Calculated properties

Crystal & Symmetry & Case & Theory & Atomic volume [Å³ per atom] & experiment \\
\hline
TiO2 & P3_121 & - & SevenNet-l3i5 (machine-learned potential) & 20.2 & TiO2 (P42/mnm): volume 10.41 Å³/atom (diffraction) \\
GaAlO3 & R32 & (10-10) plane strained biaxially by -2.4% & r²SCAN & 8.8 & - \\
Pd2In3 & P-3m1 & - & GGA-PBEsol & 19.6 & - \\
CuPt-ordered In0.5Ga0.5As & - & - & GGA-PBEsol & 25.5 & - \\
Mn3FeAs4 & Pm & - & SevenNet-l3i5 (machine-learned potential) & 14.1 & - \\
MgZnSe2 & P3m1 & - & MACE-MPA-0 (machine-learned potential) & 25.5 & - \\
Al3AsSb2 & I-4m2 & - & PET-OMAD-S (machine-learned potential) & 26.9 & - \\
Bi4O3Te3 & C2 & - & r2SCAN+D3(BJ)-ATM & 27.9 & - \\